{"formula": "W2RuNi", "sg": "P4/mmm", "case": "Cu substituting for Ru, 1 in 8", "xc": "HSE", "mean density of states in a window of roughly ±0.4 eV centred on EF [states/eV per atom]": 0.431}
{"formula": "alpha-Si3N4", "sg": "No. 159", "case": "Te-for-Si substitution (Te_{Si}) (site 2 of 2), 1 in 12", "xc": "HSE", "calculated largest spacing between adjacent energy levels near the Fermi level [eV]": 3.102, "calculated E_gap (HOMO-LUMO) [eV]": 3.102, "measured": "undoped Si3N4 (P31c): optical gap = 5.6 eV (powder, diffuse reflectance edge)"}
{"formula": "Hf2S3Se", "case": "sheet", "xc": "TASK", "ionization potential [eV]": 6.5}
{"formula": "SrPt3", "sg": "No. 12", "case": "Au-for-Pt substitution (Au_{Pt}) (site 2 of 3), 1 in 27", "xc": "r²SCAN", "mean density of states in a window of roughly ±0.4 eV centred on EF [states/eV per atom]": 0.536}
{"formula": "InGa3As3Sb", "sg": "No. 6", "case": "neutral Sb-on-As antisite defect (Sb_{As}) (next to 3 Ga and 1 In), 32-atom cell, from the pure elements", "xc": "SCAN", "remark": "doubtful: it includes the strain energy of another functional's geometry", "energy of formation [eV]": 0.3}
{"formula": "ZnAl2O4 spinel", "xc": "CAM-B3LYP", "calculated largest spacing between adjacent energy levels near the Fermi level [eV]": 9.340, "calculated E_gap (HOMO-LUMO) [eV]": 9.340}
{"formula": "BeHgS2", "sg": "No. 115", "case": "Al-for-Hg substitution (Al_{Hg}), 1 in 8", "xc": "HSE", "remark": "doubtful: it includes the strain energy of another functional's geometry", "substitution energy [eV]": -0.6}
{"formula": "Ga8Se3S5", "sg": "P1", "case": "As substituting for Se (site 1 of 3), 1 in 6", "xc": "PET-OMat-S+D3(BJ) (machine-learned potential)", "substitution energy [eV]": 1.6}
{"formula": "ZrTiSe6", "sg": "No. 2", "xc": "MACE-MPA-0 (machine-learned potential)", "remark": "doubtful: it includes the strain energy of another functional's geometry", "formation energy per atom [eV per atom]": -0.9}
{"formula": "Cr2O3 (010)", "sg": "No. 71", "case": "7.7 Å film", "xc": "SOGGA", "remark": "not the ground state; doubtful: the gap is so narrow that the bands may be crossed or inverted", "calculated bandgap [eV]": 0.1, "measured": "bulk Cr2O3 (R-3c): band gap = 3.3 eV (crystalline)"}
{"formula": "BiBr3", "sg": "No. 14", "case": "sheet, 2 layers", "xc": "rev-vdW-DF2", "ionization potential [eV]": 7.2}
{"formula": "Al2B2N3As", "sg": "Cm", "case": "(010) surface, 4.0 Å film", "xc": "r²SCAN", "remark": "doubtful: a label or description may not fit the structure that was computed", "surface energy [J m-2]": 1.1}
{"formula": "La2RhSn4 (110)", "sg": "No. 38", "case": "8.1 Å film", "xc": "BEEF-vdW", "work function Φ [eV]": 3.7}
{"formula": "Ir3RhAl6", "sg": "No. 156", "case": "neutral Al vacancy (V_{Al}) (site 3 of 6), 30-atom cell, from the pure elements", "xc": "vdW-DF2", "energy of formation [eV]": 2.5}
{"formula": "Pt6Ga8Si (10-11)", "sg": "No. 148", "case": "11.7 Å film", "xc": "HSE12s", "calculated bandgap [eV]": 0.0}
{"formula": "La3Cu2Zn7", "sg": "C2/m", "case": "Pd substituting for Cu, 1 in 6", "xc": "HISS", "mean density of states in a window of roughly ±0.4 eV centred on EF [states/eV per atom]": 0.482}
{"formula": "Bi2O2BrI", "sg": "No. 99", "xc": "rVV10", "elastic constant C13 [GPa]": 21.78, "elastic constant C33 [GPa]": 32.57, "elastic constant C44 [GPa]": 14.83, "Poisson's ratio (Voigt–Reuss–Hill average)": 0.265}
{"formula": "Cs3K2LiBi2", "sg": "No. 166", "xc": "GGA-PBEsol", "remark": "doubtful", "mean clamped-ion dielectric constant": 8.048, "mean long-wavelength refractive index": 2.837}
{"formula": "Ba2CaSnSe4", "sg": "No. 10", "case": "Bi-for-Se substitution (Bi_{Se}) (next to 3 Ba, 1 Ca and 2 Sn), 1 in 16", "xc": "r2SCAN+D3(BJ)", "total spin magnetic moment of the cell [Bohr magnetons]": 1, "largest atomic spin magnetic moment [Bohr magnetons]": 0.239}
{"formula": "4H-Ag", "sg": "P63/mmc", "case": "Sc substituting for Ag (site 2 of 2), 1 in 36", "xc": "HSE", "remark": "doubtful: the k-mesh, or the interpolation on it, may be too coarse", "mean density of states in a window of roughly ±0.4 eV centred on EF [states/eV per atom]": 0.243}
{"formula": "HfNb4MoN6", "sg": "No. 146", "case": "O-for-N substitution (O_{N}) (site 1 of 2), 1 in 24", "xc": "r²SCAN", "lattice parameter a [angstrom]": 5.145, "cell length c [angstrom]": 16.81, "average distance from the impurity site to the 6 nearest atoms [angstrom]": 2.249, "change in cell volume per atom [%]": 0.192}
{"formula": "CaZnIn5", "sg": "No. 123", "case": "Ga-for-In substitution (Ga_{In}) (12-fold site), 1 in 20", "xc": "optB88-vdW", "mean density of states in a window of roughly ±0.4 eV centred on EF [states/eV per atom]": 0.441}
{"formula": "Ti2Al", "sg": "No. 194", "xc": "r2SCAN-L", "mean density of states in a window of roughly ±0.2 eV centred on EF [states/eV per atom]": 1.114}
{"formula": "BaNiSb (001)", "sg": "No. 198", "case": "10.2 Å film", "xc": "HSE", "remark": "doubtful: it includes the strain energy of another functional's geometry", "surface energy [J m-2]": 0.6}